Formula, Space group, System, Theory, Remark, Result, expt.
IrPtGeSi, "Pm, No. 6", -, PBEsol, -, electronic density of states near the Fermi level (within about 0.4 eV) 0.194 states/eV per atom, -
hcp Co, -, "(0001)-oriented surface, 6.0 Å thin film", PBEsol, -, magnetic moment 1.72 μ_B/atom, -
Ag5In3, P-3m1, "(11-20) surface, 6.2 Å film", PET-OMat-S (machine-learned potential), -, E_surf 0.51 J m-2, -
HfZrSe3S3, Pm, "As substituting for S (site 3 of 3), 1 in 12", LDA, -, calculated occupied-unoccupied gap 0.000 eV, -
ordered Cs0.5Rb0.5AsO2, "Pmc2_1, No. 26", -, PW91, -, calculated bandgap 3.90 eV, -
In, "P6_3/mmc, No. 194", "(10-10)-oriented surface, 11.4 Å thin film", PBEsol, -, WF 3.96 eV, In (I4/mmm): work function = 4.1 eV
ordered GaTe0.5Se0.5, "P3m1, No. 156", "freestanding sheet, number of layers: 2", HSE06@PBE, -, calculated lowest direct bandgap 1.625 eV, "GaTe0.5Se0.5 (alloy, monoclinic, C2/m): band gap = 1.8 eV (nanostructure, photoluminescence)"
CaCuP, P63/mmc, "(11-20) surface, 8.1 Å film", PBEsol, doubtful: it includes the strain energy of another functional's geometry, E_surf 1.19 J m-2, -
ordered Mg0.25Zn0.75S0.75Te0.25, "P3m1, No. 156", "neutral Mg monovacancy (V_Mg), 32-atom cell, chemical potentials of the pure elements", PBEsol, doubtful, E_form 4.46 eV, -
LaYAl2O6, "R32, No. 155", -, SevenNet-0 (machine-learned potential), -, maximum phonon frequency at Γ (simulation cell) 728.2 1/cm, -
MoPt2-type VPt2, -, "(001)-oriented surface, 16.9 Å thin film", MEAM (force field), -, E_surf 2.91 J m-2, -
HfTe2, "P-3m1, No. 164", "freestanding sheet, 1L nanosheet", LDA, -, formation energy from the elements -0.73 eV atom⁻¹, -
Si2CGe, "R3m, No. 160", "neutral C-on-Si antisite (C_Si) (3-fold site), 28-atom host supercell", r2SCAN, -, electronic density of states near the Fermi level (within about 0.4 eV) 0.171 states/eV per atom, -
TiSiC2, "P3m1, No. 156", -, revPBE, -, direction-averaged hole mass mh (harmonic mean) 1.728 mₑ, -
CeCu2Ge2, "I4/mmm, No. 139", -, PBEsol, -, highest spin magnetic moment among all atomic sites 0.393 μ_B, "ordered moment = 1.04 μB (tetragonal, single crystal, for Ce, 1.5 K, neutron diffraction)"
ordered GaP0.75As0.25, "P-4m2, No. 115", "Al incorporated on the Ga sublattice (Al_Ga) (next to 2 As and 2 P), 1 of 16 replaced", PET-OMAD-S (machine-learned potential), -, substitution energy E_sub -0.26 eV, -
ordered Ge0.5Si2.5N4, "I-4, No. 82", "Ga incorporated on the Si sublattice (Ga_Si) (site 2 of 2), 1 of 10 replaced", revTPSS, doubtful: it includes the strain energy of another functional's geometry, substitution energy E_sub 2.81 eV, -
GaSb-I, -, "(110)-oriented surface, 4.4 Å thin film", r2SCAN+D4, -, CBM depth below vacuum 3.83 eV, "electron affinity = 4.06 eV (single crystal, (110) face, photoelectric threshold minus gap)"
TiCu, "P-6m2, No. 187", "neutral Ti-on-Cu antisite (Ti_Cu), 36-atom cell, Cu-rich growth conditions", PET-OMat-S (machine-learned potential), -, E_form -0.44 eV, -
BiSI, "Pnma, No. 62", "(010)-oriented surface, 8.3 Å thin film", PBE, -, E_surf 0.19 J m-2, -
TaWC2, "Pmm2, No. 25", "neutral C monovacancy (V_C) (next to 4 Ta and 2 W), 32-atom cell, chemical potentials of the pure elements", LDA, doubtful: it includes the strain energy of another functional's geometry, E_form 1.56 eV, -
TiMoSi2, Pmn21, "(100) surface, 4.0 Å film", PBE, -, electronic density of states near the Fermi level (within about 0.2 eV) 0.878 states/eV per atom, -
ordered Ge0.25Si0.75, "C2/m, No. 12", "(100)-oriented surface, slab thickness 18.9 Å, H-passivated", r2SCAN, -, IP 4.76 eV, -
epsilon-Ti2N, P42/mnm, "(100) surface, 9.9 Å film", PBE, -, electronic density of states near the Fermi level (within about 0.2 eV) 1.065 states/eV per atom, -